Calculated properties

Within DFT-r2SCAN, titanium dioxide(B) (uniaxially strained by +1% along [001]) is found to have an average volume per atom of 12 A^3/atom. When unstrained TiO2 (P42/mnm) is measured, the volume is 10.39 Å³/atom (300 K, diffraction).
Li2Pd3Zn (P4/mmm) was studied in N12, where its DOS within ~0.2 eV of EF equals 0.198 states/eV per atom.
Within DFT-PBEsol, HfAgIn (P63/mmc) is found to have an elastic stiffness coefficient c33 of 181.6 GPa, an elastic stiffness coefficient c44 of 50.27 GPa, a directionally averaged bare plasma frequency of 4.809 eV, a ħω_p,ab of 3.150 eV, a Drude ħω_p (c-axis component) of 7.040 eV and an orientation-averaged ρλ product of 10.70 10⁻¹⁶ Ω m².
Within mBEEF, ScBiSe3 (P21/m) is found to have a direction-averaged hole mass mh (harmonic mean) of 0.527 m_0.